Calculated properties

Within PBE, LiRh₃ (space group Imm2) is found to have a modulus of elasticity in shear of 85 GPa and an elastic modulus of 220 GPa.
Within r²SCAN, C15 NpFe₂ (space group Fd3̄m) is found to have a volume per atom of 15.7 A^3/atom. Experimentally, it has a volume of 15.19 Å³/atom (diffraction).